DFT results

Formula & Symmetry & System & measured & Method & Remark & Result \\
\hline
Zn3GaAlN4 & Cc, No. 9 & - & - & SCAN & - & m_e* 0.24 m_e \\
beta-GaAlO3 (100) & - & 11.7 Å slab & - & PBE & - & valence band maximum below the vacuum level 6.77 eV \\
Zr2GaSb & Amm2, No. 38 & - & - & PET-OMAD-S (machine-learned potential) & - & bulk modulus B 105 GPa \\
NbVO5 & Cm & (010) surface, 7.4 Å film & - & HSE03 & - & theoretical energy gap 3.11 eV \\
Ga5P2As3 (010) & Cm, No. 8 & 5.9 Å slab & bulk GaAs0.6P0.4 (alloy, F-43m): band gap 1.91 eV (300 K) & HSE06@PBE & doubtful: the k-points may have missed a band edge, or a crossing of bands & theoretical E_g^dir 1.300 eV \\
YNbSe4 & P2/m & - & - & rev-vdW-DF2 & - & a 5.986 Å; cell parameter along the b axis 3.731 Å; length of lattice vector c 6.718 Å \\
3R-NbS2 & - & antimony replacing niobium, dopant: Sb, 8.33% & - & r2SCAN+D3(BJ) & - & density of states within about 0.4 eV of the Fermi energy 0.476 states/eV per atom \\
LaB5C & P4mm, No. 99 & - & - & optB88-vdW & doubtful: it includes the strain energy of another functional's geometry & enthalpy of formation -0.35 eV per atom \\
beta-AgMgSb (100) & P4/nmm, No. 129 & 8.9 Å slab & - & PBE+D3 & - & E_vac − E_F 3.85 eV \\
Pb3S2Se & Immm & - & - & HSE06 & - & theoretical energy gap 0.74 eV \\
Hf2TiMoC4 & C2/m, No. 12 & - & - & PET-OMat-S (machine-learned potential) & without LO-TO splitting & highest optical phonon frequency at Γ 697 cm^-1 \\
wolframite-type ScTaO4 & P2/c, No. 13 & neutral scandium vacancy defect, relative to the pure elements, supercell of 24 atoms & - & MACE-MPA-0 (machine-learned potential) & - & energy of formation 13.92 eV \\
Al8Te4SeS3 & - & nanosheet & - & r2SCAN & doubtful & valence band maximum below the vacuum level 5.31 eV \\
PbGe2Si3C3Sn3 & Cm & - & - & LDA & doubtful: the cell and its end members may not have kept one structure & energy of mixing ΔE_mix (reference states: GeSiCSn and PbSiCSn, both in space group Cm) 45.3 meV atom⁻¹ \\
CaZnF4 & Cmmm, No. 65 & silver replacing calcium, 1 in every 4 substituted & - & PBEsol & - & a 6.947 Å; cell parameter along the b axis 7.088 Å; length of lattice vector c 3.296 Å; mean dopant–neighbour distance over the 6 closest atoms 2.210 Å; relative change in mean atomic volume -0.540 % \\
HfTiGe2 & Amm2, No. 38 & - & - & LDA & doubtful: it includes the strain energy of another functional's geometry & enthalpy of formation -0.54 eV per atom \\
SiC (010) & Cm, No. 8 & 7.0 Å slab & SiC (hexagonal, P63mc): mean surface energy 3 J/m² & PET-MAD-S 1.6 (machine-learned potential) & - & surface formation energy 1.29 J m⁻² \\
GeSiN2O (001) & P2_1, No. 4 & 14.4 Å slab & - & HSE06@PBE & - & theoretical energy gap 4.23 eV \\
RuCoSi2 & P21 & (001) surface, 13.7 Å film & - & r2SCAN & doubtful & E_vac − E_F 4.47 eV \\
GeSi14C & P3m1, No. 156 & - & - & PBEsol & - & a 3.754 Å; length of lattice vector c 24.94 Å \\
rutile RuO2 & - & nitrogen replacing oxygen, 1 in every 16 substituted & - & SevenNet-0 (machine-learned potential) & - & substitution energy E_sub 2.88 eV \\
CaCdSn2O6 & R3, No. 146 & - & - & PBE & - & orientationally averaged electronic relative permittivity ε_r,∞ 4.398; directionally averaged long-wavelength refractive index 2.097 \\
WSeTe & P-3m1, No. 164 & nanosheet, 4L & - & rev-vdW-DF2 & - & valence band maximum below the vacuum level 4.37 eV \\
NaYAgIn & - & (110) slab, around 8 Å in thickness & - & r2SCAN & - & density of states within about 0.2 eV of the Fermi energy 0.655 states/eV per atom \\